First-principles data

1. AuSbTe2 (space group No. 166): DFT-PBE volume 27.8 Å³/atom
2. Co9PtFeMn (space group No. 156), (0001) biaxial strain, ε = +2%: SevenNet-0 (machine-learned potential) volume 11.6 Å³/atom
3. KO4Cl (space group No. 88): DFT-PBEsol volume 15.1 Å³/atom; vs measured: KO4Cl (Pnma): volume = 14.80 Å³/atom (120 K, diffraction)
4. Al4GaIn2P7 (space group No. 44), (001) biaxial strain, ε = +0.5%: DFT-PBE volume 22.4 Å³/atom